| crystal | space group | method | cell volume per atom [Å^3/atom] | measured |
|---|---|---|---|---|
| orthorhombic Nb1 Pt2 | Immm | r2SCAN meta-GGA | 16 | volume 15.60 Å³/atom (diffraction) |
| orthorhombic Be2 Se3 Zn1 | Imm2 | r2SCAN+rVV10 | 19 | - |
| tetragonal Ag2 Pr1 Sn2 | I4/mmm | r2SCAN+rVV10 | 24 | - |
| tetragonal Cu2 Mg1 Si1 Te4 | I-42m | r2SCAN meta-GGA | 28 | - |
| RbTaS5 | P21/c | r2SCANh | 25 | - |
| chalcopyrite CuInSe2 | I-42d | r2SCAN meta-GGA | 25 | volume 24.29 Å³/atom (diffraction) |
| hexagonal As1 Ba1 | P-62m | r2SCAN+rVV10 | 36 | - |
| orthorhombic Ag4 Si2 Sr1 | Cmmm | r2SCAN meta-GGA | 19 | - |
| monoclinic Ba2 In3 Pt1 | Cm | r2SCAN meta-GGA | 31 | - |
| Ti4TaC4 | C2/m | r2SCAN meta-GGA | 12 | - |
| zinc-blende BeSe | - | r2SCAN meta-GGA | 17 | - |
| rhombohedral F1 La2 N1 | R-3m | r2SCAN meta-GGA | 18 | - |
| CaCdSe2 | P4/nmm | r2SCAN+rVV10 | 24 | - |
| orthorhombic Hf1 Sb1 Ti2 | Cmcm | r2SCAN meta-GGA | 20 | - |
| rhombohedral Al4 As4 Cd1 S1 | R3m | r2SCAN meta-GGA | 24 | - |
| orthorhombic Br1 La1 S1 | Pbca | HSE06+D3 | 28 | - |